Simulation summary

At the r2SCAN+D4 level, HgGa2Te2 [R-3m] shows a shear modulus of 8 GPa and an elastic modulus of 23 GPa. According to HSE06 with spin-orbit coupling where it matters, at 300 K, 2H-LiNbSe$_2$ has an n-type DOS effective mass m$_d$* at the HSE06 level of 1.73 mₑ. According to r2SCAN+rVV10, LaBiTe [P4/nmm, No. 129] has a shear modulus of 32 GPa and an elastic modulus of 82 GPa. At the AMSET without the carriers' screening of phonons (r2SCAN's bands fitted to HSE06's, with spin-orbit coupling) level, AgCu3O2 [I4132] (temperature: 600, bands: hse06, carriers: holes, doping: 19) shows a S (AMSET, p = 10¹⁹ cm⁻³, T = 600 K) of 442 uV/K, a p-type PF_max (AMSET, 600 K) of 7.7 μW/(cm K²), an AMSET best-axis power factor S²σ at optimal hole doping at 600 K of 7.7 μW/(cm K²), an AMSET peak σS² along the most favorable axis divided by σS² along the least favorable axis at equal p-type doping and 600 K of 1.0 and a figure of merit zT at 600 K and optimal hole doping, using an assumed value of κ$_l$ of 0.36. According to r2SCAN+U+rVV10, O1-NiO2 [P-3m1] has a lattice thermal conductivity along the most conductive direction at 300 K (BTE, r2SCAN+U) of 416.44 W m-1 K-1. According to r2SCAN+U, RbScTiV$_2$O$_8$ [Cm, No. 8] has a bulk elastic modulus of 146 GPa. At the DFT (r2SCAN) level, MgBe$_3$B$_2$N$_2$ [R3m, No. 160] shows a magnetization M of 0.00 μB per atom. At the DFT (r2SCAN) level, RbAg$_2$Au$_3$ [Cmmm, No. 65] shows an electron-phonon resistivity at 300 K along the direction of highest conductivity of 6.67 uOhm cm, a ratio of the largest to the smallest principal resistivity of 3.58, a r2SCAN electron-phonon resistivity at 77 K in the Ziman approximation of 2.68 uOhm cm, a r2SCAN relative temperature coefficient of the electron-phonon resistivity, d(ln ρ)/dT, at 300 K of 0.339 % per K, a Drude mean free time of electrons at 300 K from the r2SCAN functional of 14.8 fs and an intraband plasma energy at the r2SCAN level of 5.30 eV. According to AMSET without the carriers' screening of phonons (r2SCAN's bands fitted to HSE06's, with spin-orbit coupling), Bi$_2$Nb$_3$Te$_5$ [I$\bar{4}$3m, No. 217] (temperature: 600, bands: hse06, carriers: holes, doping: 19) has a hole mobility at 600 K (AMSET) of 93 cm2/V·s, an AMSET hole mobility along the second-best axis at 600 K of 93 cm2/V·s, a fraction of hole scattering due to polar phonons in the pure crystal at 600 K of 93 %, an intrinsic hole–polar-phonon scattering rate at 600 K of 16.6 per ps, a μ$_p$ from AMSET at 600 K and 10¹⁹ holes/cm³ of 70 cm2/V·s and a p-type conductivity at p = 10¹⁹ cm⁻³ and 600 K (AMSET) of 112 S/cm. According to DFT (r2SCAN), SrHfGeO$_5$ [C2/c, No. 15] has a magnetization M of 0.00 μB per atom. At the DFT (r2SCAN) level, ordered Sr$_{0.75}$Ca$_{0.25}$O [Pm$\bar{3}$m, No. 221] shows an ε$_{inf}$ of 3.53, a lowest optical phonon frequency ω$_{opt}$(Γ) of 87 cm-1 and a maximum phonon frequency ω$_{max}$ at Γ (with NAC) of 494 cm-1. According to DFT (r2SCAN), SrHf$_3$C$_2$N$_2$ [R$\bar{3}$m, No. 166] has a shear modulus of 154 GPa and an elastic modulus of 368 GPa. According to r2SCAN+rVV10, a (100) slab of ordered Cd$_{0.5}$Zn$_{0.5}$Sb$_2$ [F222, No. 22] has an E$_{surf}$ of 0.42 J m-2. At the Boltzmann equation in PET-MAD, on a structure that the potential relaxed and DFT didn't level, OsGaAl [I4mm, No. 107] (temperature: 300) shows a κ$_C$/(κ$_P$ + κ$_C$) at 300 K (phonon BTE, ML potential) of 0.00 %, a four-phonon scattering rate normalized to the total rate for heat-carrying phonons at 300 K (BTE with MLP force constants) of 6.0 %, a κ-weighted median phonon MFP (MLIP, BTE, 300 K) of 45.9 nm, a κ$_L$ along a at 300 K (MLIP, BTE) of 18.08 W m-1 K-1, a lattice thermal conductivity κ$_b$ at 300 K from BTE calculations with an ML potential of 18.08 W m-1 K-1 and a κ$_{ph}$ ∥ c (300 K, BTE, ML potential) of 16.85 W m-1 K-1. According to DFT (r2SCAN), the (331) surface of YPb3 [Pm-3m] has a work function of 3.68 eV. According to r2SCAN+U, double perovskite lanthanum cobalt manganite [P2$_1$/c, No. 14] has a DOS effective mass of electrons m$_{de}$ of 1.28 mₑ, a hole DOS mass of 1.59 mₑ, a minimum energy separation to the next conduction band for states near the CBM of 0.00 eV, an electron effective mass in the lightest direction of 1.16 mₑ, a largest principal value of the conduction-band effective mass tensor of 1.81 mₑ and an energy of the lowest opposite-spin conduction state above the conduction band minimum of 0.86 eV. According to DFT (r2SCAN), ordered Cs$_{14}$Hg$_{0.5}$Zn$_{3.5}$P$_7$ [R$\bar{3}$, No. 148] has an ε$_∞$ (r2SCAN) of 4.89. According to hybrid DFT (HSE06), MgY2CS2 [No. 164] has an average volume per atom of 18.5 Å³/atom. At the derived from HSE06 and from r2SCAN's bands fitted to HSE06's (with spin-orbit coupling) level, wurtzite gallium phosphide (temperature: 300, bands: hse06, carriers: holes, doping: 19) shows a calculated SOC-corrected band gap of 2.14 eV. Experiment gives GaP (P63mc) a band gap of 2.19 eV (nanostructure, film, 10 K, photoluminescence excitation). According to phonons at Γ and the response to a field (r2SCAN), LaBi3Te6 [C2/m] (temperature: 900, bands: hse06, carriers: electrons, doping: 19) has an ε$_s$ (AMSET input) of 40.8 and an effective PO phonon energy ħω_PO of 16 meV. At the r2SCAN+DMFT at 600 K level, CuNi$_6$O$_8$ [Fm$\bar{3}$m, No. 225] (double counting: following, bands: r2scan, kelvin: 600) shows a relative change in ρ at one-tenth of the assumed scattering rate of 7 % and a paramagnetic DMFT electronic thermal conductivity at 600 K of 2.4 W m-1 K-1. At the Boltzmann equation in r2SCAN+rVV10 level, Ag$_3$Au$_3$Sn$_{10}$P$_{12}$ [R3m, No. 160] (temperature: 300) shows a directionally averaged lattice thermal conductivity κ$_L$ at 300 K from the r2SCAN phonon BTE of 0.44 W m-1 K-1, a smallest eigenvalue of the κ$_L$ tensor at 300 K (r2SCAN-BTE) of 0.42 W m-1 K-1, a κ$_L$ anisotropy (max/min) at 300 K from the r²SCAN phonon BTE of 1.18, a ⟨Γ/ω⟩ (phonon BTE, r2SCAN, 300 K) of 6.32 % and a fraction of the phonon thermal conductivity carried by interband tunneling at 300 K (r2SCAN BTE) of 56.99 %. At the r2SCAN+rVV10 level, ThTc$_3$C [Pm$\bar{3}$m, No. 221] shows an average volume per atom of 15.2 Å³/atom. According to DFT (r2SCAN), CaIn$_2$SnN$_4$ [I$\bar{4}$2m, No. 121] has an electron effective mass in the lightest direction of 0.14 mₑ, a largest principal value of the conduction-band effective mass tensor of 0.15 mₑ, a DOS effective mass of electrons m$_{de}$ of 0.13 mₑ, an energy of the next band above the CBM at the same k-point, relative to the CBM of 2.66 eV, a minimum energy separation to the next conduction band for states near the CBM of 2.58 eV and an energy of the lowest opposite-spin conduction state above the conduction band minimum of 0.00 eV. At the hybrid DFT (HSE06) level, CuInP4 [F222] shows a calculated direct band gap of 1.68 eV. At the r2SCAN+rVV10 level, SrSn$_2$Bi$_2$ [R$\bar{3}$m, No. 166] shows a shear modulus of 26 GPa and an elastic modulus of 63 GPa. According to HSE06+D3, Ag$_2$CdGeTe$_4$ [I$\bar{4}$2m, No. 121] has a calculated E$_g$ of 0.67 eV. At the hybrid DFT (HSE06) level, TmTh$_2$Pt$_2$AgSn$_3$ [P3m1, No. 156] (remark: 4f levels left out) shows a calculated direct band gap of 1.10 eV and a calculated SOC-corrected band gap of 0.40 eV. According to DFT (r2SCAN), SiO2 [P-62c] has a magnetization M of 0.00 μB per atom. At the DFT (r2SCAN) level, Ca$_4$O$_3$ [R$\bar{3}$m, No. 166] shows a spectral bandwidth of optical hyperbolicity of 0.00 eV, a chroma C* of 12, a L* of 36, an a* of 12, a b* of 0.0 and a solar absorptance of a flat surface of 75 %. According to r2SCAN+rVV10, Bi$_3$AsTe$_3$ [P2$_1$/m, No. 11] has a density of 7.70 g/cm3, an energy above the lowest-energy combination of other phases of 73 meV/atom and a cohesive energy of 2.73 eV atom⁻¹. At the DFT (r2SCAN) level, PrNi$_2$AlSi$_2$ [Cmmm, No. 65] shows a r2SCAN resistivity of a square wire of width 8 nm at 300 K of 28.5 uOhm cm.